DFT results

Within r2SCAN+rVV10, alpha-AgSO₄ (C2/c) is found to have a net magnetization of 0.00 μ_B/atom.

Zr₃GaO (Cmcm) was studied in DFT-r2SCAN, where its shear elastic modulus equals 78 GPa and its elastic modulus equals 199 GPa.

Within DFT-r2SCAN, CeNi5 (P6/mmm) is found to have a heat of formation of -0.30 eV/atom. In experiments on CeNi5 (P6/mmm), the formation enthalpy is -0.2912 eV/atom (powder, high-temperature direct synthesis calorimetry).

Within DFT-r2SCAN, the Ti₁₈Al₅Ge₇N₉ (001) surface (Cm) is found to have a surface formation energy of 1.20 J m⁻².

SrAl2S4 (Cccm) was studied in r2SCAN+U, at the ground state's structure, where its predicted Ce³⁺ 5d level position below the host CBM equals 1.85 eV.

Within DFT-r2SCAN, Zr5Co4 (I-43m) is found to have a bulk modulus B of 123 GPa.

A neutral S monovacancy (V_{S}) in NaBa₃SrSiS₄ (I4̄) (S-rich conditions) was studied in DFT-r2SCAN, where its formation enthalpy equals 4.97 eV.

corundum-type Mg4Ta2O9 (P-3c1) was studied in r2SCAN+U, scaled to measurement, where its r2SCAN+U-derived photon energy of Mn(II) emission equals 1.68 eV.

Cs₃NaCd₄Te₆ (F222) was studied in r2SCAN+rVV10, where its volume equals 38.0 Å3/atom.

Within DFT-r2SCAN, Ba3Ti3O6(BO3)2 (P31m) is found to have a net magnetization of 0.00 μ_B/atom.

Within DFT-r2SCAN, YAgSb₂ (P4/nmm) is found to have a ρ of 7.42 g/cm^3, an energy above the convex hull of competing phases of -3 meV/atom, a cohesive energy of 3.72 eV/atom and a DOS at the Fermi level of 0.27 per eV per atom.

Within r2SCAN+rVV10, RaCO₃ (Pbcm) is found to have a volume of 16.3 Å3/atom.

Within r2SCAN+rVV10, Cs₂PbC₁₄Bi₆ (P6/m) is found to have a net magnetization of 0.00 μ_B/atom.

Within DFT-r2SCAN, Sr10As2S7 (P21/c) is found to have a volume of 29.4 Å3/atom.

NaCu₃Re₄O₁₂ (Im3̄) was studied in DFT-r2SCAN, where its ρ equals 9.15 g/cm^3, its cohesive energy equals 5.24 eV/atom and its DOS at the Fermi level equals 0.252 per eV per atom.

The (111) surface of Sr2YGa2S6F (P-421m) was studied in r2SCAN+rVV10, where its surface formation energy equals 0.54 J m⁻².

Within DFT-r2SCAN, the (001) surface of Ag2Se (P21/c) is found to have an ionization potential of 5.31 eV.

Within r2SCAN+rVV10, the LiPtPb (331) surface (F4̄3m) is found to have a surface formation energy of 0.88 J m⁻².

Within r2SCAN+rVV10, Be₂TeSe (P4₁2₁2) is found to have a shear elastic modulus of 27 GPa and an elastic modulus of 70 GPa.

Within r2SCAN+rVV10, Ti₂SiC (P6₃/mmc) is found to have a ρ of 4.41 g/cm^3, an energy above the convex hull of competing phases of 34 meV/atom, a cohesive energy of 6.47 eV/atom and a DOS at the Fermi level of 0.38 per eV per atom.

Within DD-RSH-CAM with spin-orbit coupling, rhombohedral LaAlO3 (R-3c) is found to have a theoretical band gap E_g of 6.34 eV. In the lab, it shows a band gap of 5.6 eV (perovskite).

IrCu₂Be₁₅ (Imm2) was studied in DFT-r2SCAN, where its net magnetization equals 0.00 μ_B/atom.

Within HSE06+D3, NaMoSe₂ (P1̄) (spin-unpolarized) is found to have a theoretical minimum direct band gap of 1.32 eV and a ρ of 6.24 g/cm^3.

Within DFT-r2SCAN, Ca₂PaRu₂ (I4/mmm) is found to have a net magnetization of 0.00 μ_B/atom.